Simulation summary

When Ga3InO6 in R3 (biaxially strained by +3% in the (0001) plane, cell otherwise fixed) is calculated with CHGNet 0.3.0 (machine-learned potential), the E_strained − E_unstrained is 23.84 meV atom⁻¹ and the avg. in-plane stress (+ = tension) is 11.22 GPa.
We ran PET-MAD-S 1.6+D3(BJ) (machine-learned potential) on CdHgSSe in P3m1 and found that its average volume per atom is 27.0 Å³/atom.
As measured, unstrained AlAs (F-43m) has a volume of 22.67 Å³/atom (diffraction). When B3 aluminium arsenide (biaxially strained by -3% in the (110) plane) is calculated with r2SCAN, the average volume per atom is 22.0 Å³/atom.
We ran RPBE on RuVO3 in R32 and found that its magnetic moment is 0.20 μB/atom.